DFT results

## Ga₄SeS₃ [Cmmm, No. 65]
r²SCAN results
density of states within about 0.2 eV of the Fermi level: 0.389 states/eV per atom

## B₂NSb [R3m, No. 160]
PBEsol results
density of states within about 0.2 eV of the Fermi level: 0.160 states/eV per atom

## Sc₂MnAgC [P4/mmm, No. 123], [001]–[110] shear strain: +1.5%
MACE-MPA-0 (machine-learned potential) results
energy relative to the unstrained cell: 0.515 meV/atom
shear stress: 0.695 GPa

## magnesium acetylide [P4₂/mnm, No. 136], ε_biax = -0.8% in the (001) plane
DD-RSH-CAM results
calculated smallest direct gap: 4.813 eV
median energy of the optical transitions: 8.860 eV

## LiScZr₂O₆ [R3, No. 146]
PBEsol results
remark: doubtful
hole mass (harmonic mean over directions): 2.957 m_e

## KTiCl3 [P63/mmc]
SCAN results
density of states within about 0.2 eV of the Fermi level: 0.392 states/eV per atom
spin polarisation near the Fermi level: 85.35 %
largest spin moment on one atom: 0.954 μB

## cubic magnesium peroxide
HSE06 results
electron effective mass: 1.59 electron masses

## ZrTiFe2Ir2Ga2 [I222]
PBEsol results
density of states within about 0.4 eV of the Fermi level: 0.411 states/eV per atom
energy relative to the P-4m2 order with 100% unlike pairs: 69.69 meV/atom

## Nb₂MoSi₂ [P4/mbm, No. 127]
PET-OMat-S (machine-learned potential) results
formation energy: -0.55 eV per atom

## BaMnAlIn₂ [P4/mmm, No. 123]
r²SCAN results
volume: 24.8 Å³ per atom

## wurtzite-stannite Cu₂HgGeS₄ [Pmn2₁, No. 31], ε_biax = +0.75% in the (010) plane
PBEsol results
volume: 19.8 Å³ per atom
lab value: unstrained Cu2HgGeS4 (I-42m): volume = 19.84 Å³/atom (diffraction)

## SrSiOSe₂ [P2₁2₁2₁, No. 19]
r2SCANh results
calculated smallest direct gap: 4.482 eV

## KScTe₂ [R-3m, No. 166], in the unit cell of RbScTe₂
r²SCAN results
elastic constant C33: 46.23 GPa
elastic constant C44: 15.65 GPa
Poisson's ratio (Hill average): 0.220
longitudinal speed of sound in a polycrystal: 3.485 km/s
transverse speed of sound in a polycrystal: 2.087 km/s
elastic Debye temperature: 211.4 K

## elpasolite cesium sodium scandium chloride
r²SCAN results
remark: doubtful
electron effective mass: 3.18 electron masses

## AlBrI₂ [P-1, No. 2], under 8 GPa pressure
HSE06+D3 results
density: 5.540 g/cm³
mean distance to the nearest neighbour: 2.418 Å
shortest distance from Br to its first shell of neighbours: 2.340 Å
longest distance from Br to its first shell of neighbours: 2.340 Å
change in volume: -37.04 %

## BaSr₃Pd [I4mm, No. 107]
r²SCAN results
lattice constant a: 6.147 Å
lattice constant c: 12.69 Å
density: 3.510 g/cm³
mean distance to the nearest neighbour: 3.042 Å

## Rh₄Zn₃As [I4/mmm, No. 139]
r²SCAN results
volume: 13.4 Å³ per atom

## CoSn2 [I4/mcm]
MACE-MPA-0 (machine-learned potential) results
volume: 18.6 Å³ per atom
lab value: volume = 18.42 Å³/atom (diffraction)

## ZrTiSe₂H₂Br₂ [R3m, No. 160], ε_biax = -2.25% in the (0001) plane
PET-OMat-S+D3(BJ) (machine-learned potential) results
energy relative to the unstrained cell: 11.66 meV/atom
mean in-plane stress, positive in tension: -5.010 GPa

## zirconium monosulfide [P4/nmm, No. 129], ε_biax = -3% in the (110) plane
r²SCAN results
density of states within about 0.2 eV of the Fermi level: 0.607 states/eV per atom
mean Fermi velocity: 5.051 10⁵ m/s
energy relative to the unstrained cell: 34.70 meV/atom
mean in-plane stress, positive in tension: -11.13 GPa

## Ta₇W₅ [Cmmm, No. 65]
PET-OMat-S (machine-learned potential) results
lowest optical phonon at the zone centre (negative if imaginary): 66.30 cm⁻¹

## LaHfNbO₆ [P312, No. 149]
LDA results
remark: doubtful
hole mass (harmonic mean over directions): 1.944 m_e

## ScMnAsO [P4/nmm], spins up-up-down-down
PBEsol results
lattice constant a: 3.700 Å
lattice constant c: 8.146 Å
density: 5.684 g/cm³
mean distance to the nearest neighbour: 2.217 Å

## CsTlPdSe₂ [Imm2, No. 44]
SCAN results
remark: doubtful
hole mass (harmonic mean over directions): 1.131 m_e

## LaVO3 [C2/m]
PBEsol results
remark: doubtful: it relaxed to a cell whose proportions differ from the given one's by over 8%
volume: 11.5 Å³ per atom
lab value: LaVO3 (Pnma): volume = 12.08 Å³/atom (diffraction)

## TiNi₂Si₆ [P-3m1, No. 164], ε_biax = -3% in the (0001) plane
PBEsol+DMFT results
calculated band gap: 0.00 eV

## 6R-tantalum disulfide, -2.4% [1-100] uniaxial strain
LDA results
calculated band gap: 0.00 eV

## Nb₅Sb [Cmmm, No. 65]
PBEsol results
density of states within about 0.2 eV of the Fermi level: 0.853 states/eV per atom

## Fe₂NiPd [P4/mmm, No. 123]
EAM (force field) results
volume: 12.5 Å³ per atom

## HfWN₂ [P-6, No. 174], ε_biax = -1.6% in the (10-10) plane
r²SCAN results
volume: 11.3 Å³ per atom

## Au₇Li [I4/mmm, No. 139]
HISS results
calculated band gap: 0.00 eV

## Rh₂Ni [C2/m, No. 12], in the unit cell of Co₂Ni
r²SCAN results
density of states within about 0.2 eV of the Fermi level: 1.023 states/eV per atom
spin polarisation near the Fermi level: -18.56 %
largest spin moment on one atom: 0.598 μB